{"compound": "C4H5ClN2O4", "space_group": "P21/c, No. 14", "system": "at 4.5 GPa", "method": "HSE06+D3", "cell parameter a [Å]": 4.914, "unit cell dimension b [Å]": 8.257, "cell length c [Å]": 14.39, "ρ [g/cm^3]": 2.159, "mean nearest-neighbor separation [Å]": 1.194, "d_min(Cl–first shell) [Å]": 1.422, "experiment": "C4H5ClN2O4 (P21/c): a = 5.276, b = 8.627 Å (294 K, diffraction, on the paper's own axes)"}
{"compound": "CrNi3", "space_group": "Pmmm", "method": "PBEsol", "cell parameter a [Å]": 2.445, "unit cell dimension b [Å]": 3.514, "cell length c [Å]": 4.872, "ρ [g/cm^3]": 9.047, "mean nearest-neighbor separation [Å]": 2.425, "d_min(Ni–first shell) [Å]": 2.415}